First-principles data

Calculations on TmAgSe<sub>2</sub> (P2<sub>1</sub>2<sub>1</sub>2<sub>1</sub>) with HSE06 (remark: without spin-orbit coupling) yield a hole Fermi surface complexity factor (HSE06) of 1.0, a m<sub>h</sub>* in the lightest direction (HSE06) of 0.42 m_0, a m<sub>h</sub>* in the heaviest direction (HSE06) of 0.83 m_0, a smallest HSE06 direct gap between the top two valence bands near the band edge of 0.28 eV, an assured hole Fermi surface complexity factor (HSE06) of 1.0 and an assured hole density-of-states effective mass (HSE06) of 0.56 m_0. Calculations on RbYSe<sub>2</sub> (R-3m) with r2SCAN yield a magnetic moment of 0.0 μB per atom. With r²SCANh, we obtain for Mg<sub>16</sub>TcSb<sub>7</sub>N<sub>24</sub> (Pm) a mean atomic volume of 13 A^3/atom. With r²SCAN+rVV10, we obtain for ordered BeTe<sub>0.5</sub>S<sub>0.5</sub> (Pna2<sub>1</sub>) a volumetric mass density of 4.08 g/cm^3, an energy above the convex hull of competing phases of 69 meV/atom and a crystal binding energy relative to isolated atoms of 4.12 eV/atom. With the study of doping limits (r²SCAN, against HSE06's band edges), we obtain for Tb2CdTe4 (Fd-3m) a p-type pinning level E<sub>pin</sub> − E<sub>VBM</sub> of -0.06 eV and an n-type doping limit below the conduction band minimum of -0.89 eV. Calculations on CsLaSi<sub>2</sub>Te<sub>2</sub>O<sub>12</sub> (P-3) with r²SCAN+rVV10 yield a volumetric mass density of 5.06 g/cm^3, an energy above the convex hull of competing phases of 44 meV/atom and a crystal binding energy relative to isolated atoms of 5.25 eV/atom. Calculations on Li<sub>2</sub>Ag<sub>3</sub>Zn<sub>2</sub>AlF<sub>12</sub> (I4<sub>1</sub>/a) with HSE06 yield a computed band gap of 3.9 eV. Calculations on Ag4PbHgZn4(AsO4)6 (C2) with HSE06 yield a computed band gap of 0.9 eV. Calculations on LaBiO<sub>3</sub> (P4/nmm) with r²SCAN+U yield a formation energy per atom of -2.6 eV/atom. Calculations on CsC<sub>6</sub>O<sub>3</sub>NH<sub>4</sub> (P2<sub>1</sub>/c) with r2SCAN yield a volumetric mass density of 2.34 g/cm^3, an energy above the convex hull of competing phases of 142 meV/atom and a crystal binding energy relative to isolated atoms of 5.20 eV/atom. Calculations on Y3ScSb4 (Pm-3m) with r²SCAN+rVV10 yield an elastic shear modulus of 41 GPa and a modulus of elasticity in tension of 101 GPa. Calculations on the (021) Zr<sub>4</sub>NbSi<sub>4</sub> surface (Pnma) with r2SCAN yield a workfunction of 3.9 eV. With r2SCAN, we obtain for NbIr8 (I4/mmm) a volumetric mass density of 20.73 g/cm^3, an energy above the convex hull of competing phases of 53 meV/atom, a crystal binding energy relative to isolated atoms of 7.30 eV/atom and a DOS at E<sub>F</sub> of 0.76 per eV per atom. With r2SCAN, we obtain for CsAsSe<sub>2</sub> (C2/c) a volumetric mass density of 4.00 g/cm^3, an energy above the convex hull of competing phases of -7 meV/atom and a crystal binding energy relative to isolated atoms of 2.91 eV/atom. With r²SCAN+rVV10, we obtain for the (110) TaTe<sub>2</sub>Cl<sub>6</sub> surface (P-1) a specific surface energy of 0.2 J/m^2. With r2SCAN, we obtain for SrGe (P2<sub>1</sub>/c) a formation energy per atom of -0.7 eV/atom. Calculations on hexagonal close-packed Xe with rev-vdW-DF2, under hydrostatic pressure yield a bulk modulus from hydrostatic compression of 3 GPa. With r²SCAN+rVV10, we obtain for the point defect V<sub>S</sub><sup>0</sup> in MgZrS<sub>3</sub> (R-3) (under sulfur-rich conditions) a formation enthalpy of 4.1 eV. With HSE06, we obtain for HgIn<sub>2</sub>S<sub>4</sub> (Fd-3m) a computed E<sub>g</sub> (direct) of 1.70 eV and a bandgap calculated with spin–orbit coupling (SOC) of 1.42 eV. Experimentally, it has a smallest direct gap of 1.75 eV (optical reflection) and a band gap of 2.0 eV (spinel). With r²SCAN+rVV10, we obtain for Li<sub>2</sub>CdSnTe<sub>4</sub> (I-42m) a mean atomic volume of 32 A^3/atom. With r²SCAN+rVV10, we obtain for CsLiWSe<sub>4</sub> (I-4) a volumetric mass density of 4.92 g/cm^3 and a crystal binding energy relative to isolated atoms of 4.00 eV/atom. With BEEF-vdW, on RPBE's structures, we obtain for the (100) surface of Pt2GeSi (P21/c) (slab: large) a H adsorption energy (BEEF-vdW) of 0.11 eV, a CO adsorption energy (BEEF-vdW) of -0.31 eV and a ΔΔE_ads(H − CO) from DFT with BEEF-vdW of 0.42 eV. With r2SCAN, we obtain for Ni4CuZnSi7 (Imma) a volumetric mass density of 5.64 g/cm^3, an energy above the convex hull of competing phases of 127 meV/atom, a crystal binding energy relative to isolated atoms of 4.57 eV/atom and a DOS at E<sub>F</sub> of 0.26 per eV per atom. Calculations on KTlHg<sub>2</sub>S<sub>4</sub> (I222) with HSE06 yield a computed band gap of 2.3 eV.